{"formula": "cobalt ruthenium aluminum germanide Co3Ru3Al5Ge", "sg": "Cmmm", "case": "(2,2) superlattice", "xc": "DFT (PBEsol)", "density of states within about 0.4 eV of the Fermi level [states/eV per atom]": 0.582, "spin polarisation near the Fermi level [%]": 1.12, "largest spin moment on one atom [μB]": 0.087}
{"formula": "Hg3SSeTe2Zn", "sg": "P3m1", "case": "(3,3) superlattice", "xc": "DFT (PBEsol)", "reflectance at 589 nm [%]": 33.02, "refractive index at 589 nm": 3.495, "extinction coefficient at 589 nm": 0.816, "refractive index at 193 nm": 1.635, "extinction coefficient at 193 nm": 2.022}
{"formula": "VSe2H", "case": "sheet, two layers, parallel, Se over V", "xc": "MACE-MPA-0+D3(BJ) (machine-learned potential)", "binding energy of the two layers [J/m²]": 0.519}
{"formula": "RbCuC2", "sg": "P4/mmm", "xc": "hybrid DFT (HSE06)", "computed band gap [eV]": 3.18}
{"formula": "ZrTiPt2Si4", "sg": "Amm2", "case": "1 + 1 superlattice", "xc": "DFT (r2SCAN)", "density of states within about 0.4 eV of the Fermi level [states/eV per atom]": 0.282}
{"formula": "Be8CoIrAl2", "sg": "P-4m2", "case": "1 + 1 superlattice", "xc": "DFT (PBEsol)", "volume [Å³/atom]": 9.1}
{"formula": "La2Pd2Ga4SiGe", "sg": "Pmm2", "case": "1 + 1 superlattice", "xc": "PBEsol+SOC", "density of states within about 0.4 eV of the Fermi level [states/eV per atom]": 0.285}
{"formula": "C6MoSi3VW", "sg": "P3m1", "case": "(2,2) superlattice", "xc": "hybrid DFT (HSE06)", "computed band gap [eV]": 0.00}
{"formula": "Mg4ZnHgAs4", "sg": "P3m1", "case": "1 + 1 superlattice", "xc": "WC", "formation energy [eV/atom]": -0.47}
{"formula": "ordered Pd2Ge0.5Si0.5", "sg": "P4/mmm", "xc": "PBEsol+DMFT", "largest lasting moment of a d shell in the paramagnet [μB]": 0.011, "largest instantaneous moment of a d shell [μB]": 0.756, "mass enhancement of the quasiparticles": 1.021}
{"formula": "TaMoRh2", "sg": "P4/mmm", "case": "2 + 2 superlattice", "xc": "DFT (PBEsol)", "formation energy [eV/atom]": -0.32}
{"formula": "ordered TaSi0.5Ge1.5", "sg": "Amm2", "xc": "BEEF-vdW", "remark": "doubtful: it includes the strain energy of another functional's geometry", "formation energy [eV/atom]": -0.16}
{"formula": "rhombohedral Bi", "sg": "R-3m", "measured": "volume = 35.39 Å³/atom (diffraction)", "xc": "PET-OMat-S (machine-learned potential)", "volume [Å³/atom]": 36.7}
{"formula": "CsCl-type InRh", "measured": "volume = 16.32 Å³/atom (diffraction)", "xc": "OFR2", "volume [Å³/atom]": 16.3}
{"formula": "titanium niobium carbide TiNbC", "sg": "P-3m1", "case": "(4,4) superlattice", "xc": "MS-B86bl", "remark": "doubtful: it includes the strain energy of another functional's geometry", "formation energy [eV/atom]": -0.59}
{"formula": "Cu2P2SiSnZr2", "sg": "P-4m2", "xc": "DFT (PBEsol)", "formation energy [eV/atom]": -0.69}
{"formula": "MnSSe", "sg": "P-3m1", "case": "(4,4) superlattice", "xc": "r2SCAN+rVV10", "volume [Å³/atom]": 19.6}
{"formula": "ordered InAs0.5P0.5", "sg": "P4/nmm", "case": "(2,2) superlattice", "xc": "HSE12", "computed band gap [eV]": 0.00}
{"formula": "C2CrMoTaV", "sg": "Pm", "case": "(1,1) superlattice", "xc": "PET-OMat-S (machine-learned potential)", "volume [Å³/atom]": 11.9}
{"formula": "F2MnO", "sg": "P4/mmm", "xc": "DFT (r2SCAN)", "density of states within about 0.4 eV of the Fermi level [states/eV per atom]": 0.336, "spin polarisation near the Fermi level [%]": 100, "largest spin moment on one atom [μB]": 3.133}
{"formula": "Ag2Ge3Pd2Sr2Zn", "sg": "P-4m2", "case": "(1,1) superlattice", "xc": "hybrid DFT (HSE06)", "formation energy [eV/atom]": -0.53}
{"formula": "MnAsTe2", "sg": "R-3m", "case": "4 + 4 superlattice", "xc": "DFT (PBEsol)", "net magnetic moment [μB/atom]": 1.04}
{"formula": "Cu4GeS3Se3Ti", "sg": "Cm", "case": "(1,1) superlattice", "xc": "DFT (r2SCAN)", "formation energy [eV/atom]": -0.58}
{"formula": "intermetallic VPdAu", "sg": "Pmmm", "case": "(1,1) superlattice", "xc": "vdW-DF-cx", "remark": "doubtful: it includes the strain energy of another functional's geometry", "formation energy [eV/atom]": -0.15}
{"formula": "AgAs2CuO2Th2", "sg": "P-4m2", "xc": "DFT (PBEsol)", "density of states within about 0.4 eV of the Fermi level [states/eV per atom]": 0.047}
{"formula": "BaCaIn2Sb4Sr", "sg": "Cm", "case": "(1,1) superlattice", "xc": "hybrid DFT (HSE06)", "remark": "doubtful: it includes the strain energy of another functional's geometry", "formation energy [eV/atom]": -0.80}
{"formula": "AgAuIn4", "sg": "P4/nbm", "case": "1 + 1 superlattice", "xc": "DFT (r2SCAN)", "volume [Å³/atom]": 22.3}
{"formula": "intermetallic LaMnGa", "sg": "P4/nmm", "xc": "DFT (PBEsol)", "density [g/cm³]": 6.912, "mean distance to the nearest neighbour [Å]": 2.712, "lattice constant a [Å]": 4.200, "lattice constant c [Å]": 7.178, "mean distance from La to its 9 nearest neighbours [Å]": 3.164}
{"formula": "CaMgZn2O2S2", "sg": "P3m1", "case": "2 + 2 superlattice", "xc": "sX-LDA", "computed band gap [eV]": 2.43}
{"formula": "intermetallic V2CrAl", "sg": "P42/mmc", "xc": "DFT (r2SCAN)", "density of states within about 0.4 eV of the Fermi level [states/eV per atom]": 1.164}
{"formula": "aluminum nitride AlN", "measured": "C44 = 118 GPa, Poisson's ratio = 0.238 (ceramic), Knoop hardness = 1230 kgf/mm² (hexagonal, load 1 kgf), longitudinal speed of sound = 10.72 km/s (typical polycrystalline ceramic, density 3.23 g/cm3), transverse speed of sound = 6.27 km/s (ceramic, hot pressed, 1% porosity), Debye temperature = 950 K (hexagonal, from elastic constants, from polycrystalline elastic constants)", "xc": "PET-MAD-S 1.6 (machine-learned potential)", "elastic constant C44 [GPa]": 117.7, "Poisson's ratio (Hill average)": 0.231, "Vickers hardness (empirical estimate) [GPa]": 19.10, "longitudinal speed of sound in a polycrystal [km/s]": 10.51, "transverse speed of sound in a polycrystal [km/s]": 6.220, "elastic Debye temperature [K]": 939.5}
{"formula": "MgZnPd6Cu4", "sg": "P-3m1", "case": "1 + 1 superlattice", "xc": "DFT (PBEsol)", "volume [Å³/atom]": 13.4}